{"compound": "C10H10FeN4O10", "space_group": "P-1", "system": "at 3 GPa", "method": "r²SCAN+rVV10", "highest spin magnetic moment among all atomic sites [μ_B]": 3.552}
{"compound": "LuVNO", "space_group": "P4/mmm", "system": "+1.5% biaxial strain in the (001) plane", "method": "DFT-r2SCAN", "highest spin magnetic moment among all atomic sites [μ_B]": 2.419, "elastic strain energy [meV per atom]": 6.673, "mean in-plane stress σ∥ (positive = tensile) [GPa]": 6.357}
{"compound": "GdCo2Ge2", "space_group": "I4/mmm", "system": "+4.5% shear strain between [001] and [100]", "method": "DFT-r2SCAN", "remark": "doubtful: the result may have an error that comes from the set-up or the analysis", "highest spin magnetic moment among all atomic sites [μ_B]": 7.153}
{"compound": "Cr2HfTaC2N2", "space_group": "C2/m", "method": "HSE12s", "highest spin magnetic moment among all atomic sites [μ_B]": 2.654}
{"compound": "CsRbNiBr5", "space_group": "Imm2", "method": "WC", "highest spin magnetic moment among all atomic sites [μ_B]": 0.688}
{"compound": "Sc2TaMn3", "space_group": "P4/mmm", "method": "DFT-r2SCAN", "remark": "doubtful", "highest spin magnetic moment among all atomic sites [μ_B]": 2.794}
{"compound": "M'-type GdTaO4", "method": "DFT-HSE06", "highest spin magnetic moment among all atomic sites [μ_B]": 6.843}
{"compound": "Ir3Co", "space_group": "C2/m", "system": "spins parallel", "method": "PBEsol+SOC", "highest spin magnetic moment among all atomic sites [μ_B]": 1.095, "largest absolute orbital contribution to an atom's magnetic moment [μ_B]": 0.038}
{"compound": "ScMnBr5", "space_group": "C2/c", "method": "DFT-PBEsol", "remark": "doubtful", "highest spin magnetic moment among all atomic sites [μ_B]": 4.298}
{"compound": "BiCr7O12", "space_group": "C2/m", "method": "PBE+U", "highest spin magnetic moment among all atomic sites [μ_B]": 3.060}
{"compound": "CuV2O6", "space_group": "P-1", "system": "-1.6% biaxial strain in the (001) plane", "method": "rMS-RPBEl", "highest spin magnetic moment among all atomic sites [μ_B]": 0.646, "lab value": "unstrained CuV2O6 (triclinic, P-1): ordered moment 0.7 μB (for Cu, 0 K, powder neutron diffraction with NMR extrapolation)"}
{"compound": "SrSn2NiF8", "space_group": "P2/m", "method": "DFT-r2SCAN", "highest spin magnetic moment among all atomic sites [μ_B]": 1.750}
{"compound": "TiAlO3", "space_group": "R3m", "method": "LDA+U+SOC", "highest spin magnetic moment among all atomic sites [μ_B]": 0.885, "largest absolute orbital contribution to an atom's magnetic moment [μ_B]": 0.002}
{"compound": "H4CuO2Cl2", "space_group": "Pmna", "system": "at 7.5 GPa", "method": "HSE06+D3(BJ)", "highest spin magnetic moment among all atomic sites [μ_B]": 0.735}
{"compound": "Rb2KCrI6", "space_group": "P-3m1", "method": "DFT-r2SCAN", "highest spin magnetic moment among all atomic sites [μ_B]": 3.216}
{"compound": "Mo2VTe4", "space_group": "P-1", "method": "DFT-r2SCAN", "remark": "doubtful", "highest spin magnetic moment among all atomic sites [μ_B]": 2.577}
{"compound": "Cd4MnS4Se", "space_group": "I-4", "system": "spins ferromagnetic", "method": "rVV10+U", "highest spin magnetic moment among all atomic sites [μ_B]": 4.504}
{"compound": "MnO", "space_group": "Cm", "system": "at 8 GPa", "method": "DFT-PBEsol", "remark": "doubtful: it relaxed to a cell whose proportions differ from the given one's by over 8%", "highest spin magnetic moment among all atomic sites [μ_B]": 3.866, "lab value": "MnO (Fm-3m) at ambient pressure: ordered moment 5 μB (for Mn, neutron diffraction)"}
{"compound": "CuZrF6", "space_group": "P21/c", "method": "TASK", "highest spin magnetic moment among all atomic sites [μ_B]": 0.792}
{"compound": "Cu4P2O9", "space_group": "Pnma", "method": "DFT-r2SCAN", "highest spin magnetic moment among all atomic sites [μ_B]": 0.723}
{"compound": "BaSrScFeO6", "space_group": "F-43m", "system": "on the lattice of BaSrLaFeO6", "method": "DFT-PBEsol", "highest spin magnetic moment among all atomic sites [μ_B]": 2.346}
{"compound": "BaCuNiF6", "space_group": "C2", "method": "LDA+U", "highest spin magnetic moment among all atomic sites [μ_B]": 1.806}
{"compound": "AmOCl", "space_group": "P4/nmm", "method": "mBEEF", "highest spin magnetic moment among all atomic sites [μ_B]": 6.138}
{"compound": "Na3Mn2BiO6", "space_group": "C2/m", "system": "at 15 GPa", "method": "r²SCAN-L", "highest spin magnetic moment among all atomic sites [μ_B]": 3.486}
{"compound": "CaMn2O3", "space_group": "Immm", "method": "DFT-PBEsol", "highest spin magnetic moment among all atomic sites [μ_B]": 4.373}
{"compound": "BaNpO3", "space_group": "Pm-3m", "method": "DFT-r2SCAN", "highest spin magnetic moment among all atomic sites [μ_B]": 3.107}
{"compound": "BiTl2FeO6", "space_group": "P1", "system": "spins parallel", "method": "SOGGA", "highest spin magnetic moment among all atomic sites [μ_B]": 3.884}
{"compound": "Li2PbMnCl6", "space_group": "P-1", "system": "spins parallel", "method": "DFT-PBEsol", "highest spin magnetic moment among all atomic sites [μ_B]": 4.279}
{"compound": "CuAgBiF8", "space_group": "Cm", "system": "-1.5% uniaxial strain along [100]", "method": "DFT-r2SCAN", "highest spin magnetic moment among all atomic sites [μ_B]": 0.775}
{"compound": "GdOH", "space_group": "R-3m", "method": "WC", "highest spin magnetic moment among all atomic sites [μ_B]": 6.885}
{"compound": "Sr2TiCrO6", "space_group": "P1", "method": "DFT-r2SCAN", "highest spin magnetic moment among all atomic sites [μ_B]": 2.040}
{"compound": "RbCuScF6", "space_group": "P312", "method": "DFT-HSE06", "highest spin magnetic moment among all atomic sites [μ_B]": 0.789}